Within SCAN, Hf<sub>5</sub>N<sub>5</sub>O<sub>2</sub> [No. 12] (-1.5% axial strain in the [010] direction) is found to have an average DOS within approximately ±0.4 eV of the Fermi level of 0.092 states/eV per atom.

Within DFT-PBEsol, C<sub>2</sub>NbY [No. 166] (remark: without LO-TO splitting) is found to have a top zone-centre optical mode of 659 cm⁻¹.

Within DFT-r2SCAN, PrB6 [Pm-3m] (remark: not the ground state) is found to have a volume per atom of 10 Å^3/atom. Experiment gives it a volume of 10.00 Å³/atom (diffraction).

Within rev-vdW-DF2, NbTe<sub>4</sub>W [No. 187] (+1% axial strain in the [1-100] direction) is found to have a volume per atom of 26 Å^3/atom.

Cl<sub>6</sub>Li<sub>2</sub>Re [No. 148] was studied in r2SCAN+rVV10 (remark: not the ground state), where its calculated VBM–CBM gap equals 1.7 eV.

Within DFT-PBEsol, MnO<sub>8</sub>SnTa<sub>2</sub> [No. 12] (under biaxial strain of +0.8% in the (100) plane) is found to have a volume per atom of 14 Å^3/atom.

HgZnS2 [P63mc] was studied in DFT-PBE, where its m<sub>e</sub>* equals 0.06 m₀.

Within DFT-PBE, CsCl-type CsAu [Pm-3m] is found to have an average high-frequency dielectric constant of 4.974.

Within PET-OMat-S (machine-learned potential), ilmenite-type LiNbO3 [R-3] (-1.2% biaxial strain in the (0001) plane) is found to have a frequency of the lowest Γ-point optical mode (negative values denote imaginary frequencies) of 162.1 cm⁻¹.

Al [Fm-3m] (at 9 GPa) was studied in DFT-PBEsol, where its average DOS within approximately ±0.2 eV of the Fermi level equals 0.354 states/eV per atom and its average band velocity magnitude at E<sub>F</sub> equals 14.81 10⁵ m/s.

O<sub>4</sub>SiTi [No. 216] (initial space group F-43m) was studied in PBE+U, where its frequency of the lowest Γ-point optical mode (negative values denote imaginary frequencies) equals -47.95 cm⁻¹.

Pb6SnS7 [R-3] was studied in DFT-PBE (remark: doubtful: it includes the strain energy of another functional's geometry), where its ΔE<sub>f</sub> equals -0.5 eV per atom.

CaCuNiP<sub>2</sub> [No. 119] (at the lattice parameters of CaAgNiP<sub>2</sub>) was studied in DFT-PBE, where its average DOS within approximately ±0.2 eV of the Fermi level equals 0.302 states/eV per atom.

Li<sub>2</sub>S<sub>4</sub>SnZn [No. 121] (+1.5% axial strain in the [100] direction) was studied in DFT-r2SCAN, where its calculated minimum vertical band gap equals 2.254 eV. Experiment gives unstrained Li2S4SnZn (Pc) a band gap of 2.87 eV (powder, diffuse reflectance).

Within DFT-r2SCAN, AlPb<sub>6</sub>SnZr<sub>10</sub> [No. 162] (+1.5% axial strain in the [11-20] direction) is found to have an average DOS within approximately ±0.4 eV of the Fermi level of 0.574 states/eV per atom, an energy relative to the unstrained structure of 2.544 meV/atom and a stress along the uniaxial loading direction (positive for tension) of 2.381 GPa.

Al<sub>2</sub>CaO<sub>6</sub>Zr [No. 155] was studied in DFT-r2SCAN, where its harmonic mean of the directional hole effective masses equals 1.015 m₀.

MnO<sub>4</sub>Pb<sub>2</sub> [No. 69] was studied in DFT-PBE, where its maximum local spin moment equals 2.640 Bohr magnetons.

F<sub>4</sub>PbSn [No. 4] was studied in DFT-PBE, where its calculated VBM–CBM gap equals 3.3 eV. In experiments on F4PbSn (fluorite, Fm-3m), the band gap is 3.5 eV (quenched to room temperature).

Within DFT-PBEsol, HfO<sub>8</sub>Ti<sub>2</sub>V [No. 3] is found to have an average distance from the V site to its 6 nearest neighbors of 1.926 Å.

Within DFT (LDA), Cu (ε = +2.4% along [111], all other strain components zero) is found to have an average nearest-neighbor distance of 2.492 Å, a shortest Cu nearest-neighbour distance of 2.492 Å and a maximum first-shell bond length around copper of 2.532 Å.

B27 SiTi (+3% axial strain in the [010] direction) was studied in DFT-PBEsol, where its volume per atom equals 15 Å^3/atom.

Within DFT-PBEsol, zinc-blende HgSe [No. 216] is found to have a bulk modulus B of 52 GPa. Measurements on HgSe (F-43m) find a bulk modulus of 53.8 GPa.

Al<sub>7</sub>Co<sub>4</sub>CuRh<sub>2</sub> [No. 38] (+3.6% shear, axes [100] and [010]) was studied in MACE-MPA-0 (machine-learned potential), where its energy relative to the unstrained structure equals 6.109 meV/atom and its τ<sub>shear</sub> equals 4.393 GPa.

Al<sub>2</sub>AsP [No. 160] was studied in DFT-PBEsol, where its harmonic mean of the directional hole effective masses equals 0.277 m₀, its G<sub>Hill</sub> equals 42.31 GPa, its Young's modulus (Voigt–Reuss–Hill average) equals 107.7 GPa, its elastic stiffness c11 equals 143.9 GPa and its elastic stiffness c12 equals 51.33 GPa.